Computed values

AlSb in R-3m, sheet, 1 layer by MACE-MPA-0 (machine-learned potential) (remark: doubtful: it includes the strain energy of another functional's geometry) => formation enthalpy 0.2 eV atom⁻¹
VMo3N4 in P-3m1, Mn substituting for V, 1 in 4 by PBE (remark: doubtful: it includes the strain energy of another functional's geometry) => substitution energy 1.7 eV
Fe2CoNi in No. 123 by AM05 => net spin moment 2.0 μB/atom
ordered Ge0.375Si0.625 in No. 156, neutral silicon monovacancy (site 4 of 5), 32-atom host supercell, Si-rich regime by revPBE (remark: doubtful: it includes the strain energy of another functional's geometry) => defect formation energy 2.3 eV
rutile VO2 in P42/mnm, (001) surface, 7.1 Å film by vdW-DF2 (remark: doubtful: it includes the strain energy of another functional's geometry) => surface energy γ 1.4 J/m2
InAl3O6 in R3 by PBE => electron effective mass m* 0.36 mₑ
CoCuBC in No. 38, aluminum on the cobalt site, 1 out of 8 by PBEsol => average DOS within approximately ±0.4 eV of the Fermi level 0.482 states/eV per atom, degree of spin polarisation around EF -7.71 %, net spin magnetization integrated over the cell 1.117 Bohr magnetons, largest single-site spin moment (m_max) 0.406 Bohr magnetons
chalcopyrite ZnSnSb2, (110) slab, thickness t = 8.9 Å by HSEsol => EA 4.4 eV
ZrO2 in Pca21, (100) surface, 10.6 Å film by HSE06@PBE (remark: doubtful: the cells may differ in a second way, such as a distortion that only some of them made, so their differences needn't come from the stated change) => theoretical energy band gap 5.6 eV; vs lab value: ZrO2 (phase not stated): band gap 5.8 eV (gate oxide)
InAl3AsPSb2 in No. 25, sulfur on the arsenic site, 1 out of 4 by PET-MAD-S 1.6 (machine-learned potential) => substitution energy -0.2 eV
Y3ScIn4Al4N12 in P3m1, S substituting for N (site 4 of 6), 1 in 12 by PBEsol => a 6.460 Å, c lattice constant 7.978 Å, doped-site bond distance d_avg, averaged over the 6 nearest neighbours 2.486 Å, relative change in mean atomic volume 4.556 %
CoPtSi2 in No. 4, (001) slab, thickness t = 9.4 Å by PBEsol => average nearest-neighbour interatomic distance 2.336 Å, slab thickness d between the centres of the outermost atoms 8.419 Å, minimum distance between any two atoms 2.269 Å
PdAu2Cu5 in No. 123 by vdW-DF-cx => formation enthalpy -0.1 eV atom⁻¹
LuAl3 in No. 194, (0001) slab, thickness t = 9.2 Å by PBEsol => vacuum work function 4.1 eV
Zr4CN3 in No. 166, hafnium on the zirconium site (next to 3 C and 3 N), 1 out of 16 by PET-MAD-S 1.6 (machine-learned potential) => substitution energy 0.0 eV
Ge2SiC in P3m1, Al substituting for Si (next to 4 C), 1 in 8 by LDA => average DOS within approximately ±0.4 eV of the Fermi level 0.138 states/eV per atom
ordered MoTe1.5S0.5 in No. 8, 2D slab, N = 2 layers by rev-vdW-DF2 => average nearest-neighbour interatomic distance 2.570 Å, geometric thickness (center to center of the outermost atoms) 10.71 Å, mean interlayer spacing ⟨d⟩ 6.949 Å
ordered Ge1.5Si1.5N4 in No. 174 by r2SCAN => a 7.823 Å, c lattice constant 2.990 Å
TiO2-II in No. 60, bismuth on the titanium site, 1 out of 8 by GFN1-xTB (tight binding) => theoretical maximum bandgap in the neighbourhood of the Fermi energy 0.857 eV, theoretical E_LUMO − E_HOMO 0.000 eV; vs lab value: TiO2 (Pbcn): band gap 3.18 eV (powder, nanostructure, valence-loss EELS and UV-VIS diffuse reflectance)
Mg2CdZn2O5 in Cm, neutral Cd-on-Zn antisite (site 1 of 2), 30-atom cell, from the pure elements by r2SCAN => defect formation energy 1.1 eV
L10 NiCu in P4/mmm, (110) surface, 14.2 Å film by SevenNet-0 (machine-learned potential) => surface energy γ 1.7 J/m2
rock-salt TiN in Fm-3m, C substituting for N, 1 in 16 by PBEsol => substitution energy 1.8 eV
CuAl5 in No. 65, neutral aluminum monovacancy (site 3 of 3), 36 atoms per supercell by PBEsol => average DOS within approximately ±0.4 eV of the Fermi level 0.405 states/eV per atom
SrCaPCl in P4/mmm, (110) surface, 12.1 Å film by revPBE+D3(BJ) => E_vac − E_VBM 3.3 eV
NbMoAs4 in P1 by LAK => average DOS within approximately ±0.4 eV of the Fermi level 0.388 states/eV per atom
Cd3S2Se in No. 44, (100) slab, thickness t = 8.4 Å by Stillinger-Weber (force field) => surface energy γ 0.9 J/m2
Hf2ZrSSe5 in No. 8 by PET-OMAD-S+D3(BJ) (machine-learned potential) (remark: without LO-TO splitting) => highest optical phonon frequency at Γ 306 cm⁻¹
RuNiSi2 in No. 4, neutral silicon-on-nickel antisite defect, 32 atoms per supercell, pure elements as reference by MACE-MPA-0 (machine-learned potential) => defect formation energy 2.1 eV
ordered Mg0.5Zn0.5O in No. 123 by vdW-DF-cx => V/N 10 Å³ per atom
Fe6Co4NiPt in No. 12 by PBEsol => V/N 11 Å³ per atom
Sn2Mo2S7Se in No. 6, neutral selenium-on-molybdenum antisite defect (next to 6 S), 24 atoms per supercell by PBE+D3(BJ) => average nearest-neighbor outward relaxation at the defect site 0.173 Å, maximum host-atom displacement 2.881 Å
ordered Mg0.5Cd0.5Se in No. 160, (11-20) slab, thickness t = 6.4 Å by HSE06 => E_vac − E_VBM 6.4 eV